First-principles data

rev-vdW-DF2 predicts that Sb1 Te1 in P-3m1 has a volume of 32 Å³ per atom. PBE+D3(BJ) gives Cs2CdPbBr6 in Fm-3m (+2% biaxial strain in the (001) plane, other dimensions held) a mean electron effective mass of 0.27 electron masses. Experiment gives BN (F-43m) at ambient pressure a volume of 5.91 Å³/atom (diffraction). MS2 predicts that w-BN in P63mc (at 4 GPa) has a volume of 6 Å³ per atom. DFT-PBE predicts that the copper zinc oxide CuZnO2 in P3m1 (remark: doubtful: it includes the strain energy of another functional's geometry) has an energy relative to the R3m structure of 2.11 meV/atom. DFT-PBEsol predicts that rock-salt ScS in Fm-3m has a density of states within about 0.2 eV of the Fermi level of 0.506 states/eV per atom and a mean Fermi velocity of 7.550 10⁵ m/s. MACE-MPA-0 (machine-learned potential) gives Al2 C3 Hf8 N3 in P-3m1 a formation energy of -1.2 eV per atom. r2SCAN+D3(BJ) predicts that Se1 Te7 W4 in Pm has a formation energy of -0.1 eV per atom. Stillinger-Weber (force field) predicts that Cd3 S1 Se1 Te1 in P3m1 has a bulk modulus of 50 GPa. RPBE gives the indium gallium aluminum oxide InGa2AlO6 in Cm a computed smallest direct gap of 2.417 eV. PET-MAD-S 1.6 (machine-learned potential) gives the gallium aluminum nitride Ga3AlN4 in P3m1 ((0001)-plane biaxial strain: +1%) a volume of 11 Å³ per atom. SevenNet-l3i5 (machine-learned potential) predicts that the Cu-Al-Ga compound Cu6AlGa in Pmm2 has a lowest optical phonon at the zone centre (negative if imaginary) of 84.55 cm⁻¹. PET-OMAD-S (machine-learned potential) predicts that the Au-In compound AuIn4 in Ccce has a volume of 24 Å³ per atom.